Compound  Space group  Case  Method  Remark  Result  experiment
Tl4CdI6  P4/mnc  -  revPBE  it relaxed far from the starting structure  cell parameter a 10.084 Å; c 10.384 Å  a = 9.232, c = 9.601 Å (293 K, diffraction)
zinc-blende AlP  -  -  HSEsol  -  total (electronic + ionic) dielectric constant 9  static permittivity = 9.8 (zincblende, 298 K)
TmPt3  Pm-3m  -  r²SCANh  4f moments left out  total magnetic moment per atom 0.1 μ_B/atom  -
Mg2GeSe4  Pnma  r2SCAN-optimized structure  evGW0  -  computed smallest valence-to-conduction band separation at the same k-point 3.34 eV  band gap = 2.02 eV (orthorhombic, single crystal)
orthorhombic GdFeO3  -  -  revPBE+D3  -  cell parameter a 5.645 Å; lattice parameter b 7.653 Å; c 5.323 Å  a = 5.596, b = 7.656, c = 5.335 Å (powder XRD, on the paper's own axes)
Ag3CuS2  I41/amd  -  BLYP  it relaxed far from the starting structure  cell parameter a 10.054 Å; c 11.065 Å  a = 8.633, c = 11.743 Å (jalpaite)
chalcopyrite CdSnAs2  I-42d  -  revPBE  -  average volume per atom 30 Å^3/atom  -
Nb5Ge3  I4/mcm  -  rev-vdW-DF2  -  formation enthalpy -0.5 eV atom⁻¹  -
huebnerite MnWO4  -  -  r²SCAN  without LO-TO splitting  maximum zone-center phonon frequency (no LO-TO splitting) 843 1/cm  highest zone-centre phonon = 885 cm⁻¹ (Raman scattering)
Hf5Sn3  P63/mcm  -  HSEsol  -  cell parameter a 8.343 Å; c 5.657 Å  a = 8.39 Å (Mn5Si3 type)
KPb2Cl5  P21/c  -  revPBE  -  frequency of the highest optical mode at Γ with LO–TO splitting 214 1/cm  -
CaMgSi  Pnma  -  revTPSS  -  formation enthalpy -0.5 eV atom⁻¹  -
Na2Ti2As2O  I4/mmm  -  vdW-DF-cx  -  total magnetic moment per atom 0.0 μ_B/atom  -
L12 TiRh3  -  -  optB88-vdW  -  cell parameter a 3.846 Å  a = 3.845 Å (annealed at 600 to 900 C)
cubic SrF2  Fm-3m  -  BEEF-vdW  -  cell parameter a 5.923 Å  a = 5.8 Å
rock-salt KI  -  -  GGA-PBE  of the electrons alone, at long wavelengths  refraction index 1.67; birefringence 0.000  refractive index = 1.63 (infrared optical material)
rhombohedral CsGeI3  -  using the r2SCAN-rVV10 relaxed structure  QSGW  -  computed smallest valence-to-conduction band separation at the same k-point 1.71 eV  band gap = 1.6 eV
Na2In2GeS6  Cc  on the r2SCAN+rVV10 structure  HLE17  -  computed bandgap 2.9 eV  band gap = 3.17 eV (powder, 298 K, UV-vis diffuse reflectance)
C15 GdIr2  -  -  GGA-PBE  -  cell parameter a 7.610 Å  a = 7.55 Å (C15 Cu2Mg type)
Cs2HgSe2  Pbam  using the r2SCAN-rVV10 relaxed structure  DD-RSH-CAM with spin-orbit coupling  -  computed smallest valence-to-conduction band separation at the same k-point 3.84 eV  optical gap = 2.9 eV (powder, diffuse reflectance onset)
LuCo3B2  P6/mmm  -  PBE0  -  site-resolved spin magnetic moment of Co 1.36 Bohr magnetons  -
B1 GdAs  -  -  vdW-DF2  in its own antiferromagnetic order  total magnetic moment per atom 0.0 μ_B/atom  -
half-Heusler LiCdP  F-43m  -  HSE06  -  formation enthalpy -0.5 eV atom⁻¹  -
ilmenite NaBiO3  R-3  -  revTPSS  -  cell parameter a 5.625 Å; c 16.174 Å  a = 5.56, c = 16.02 Å (diffraction)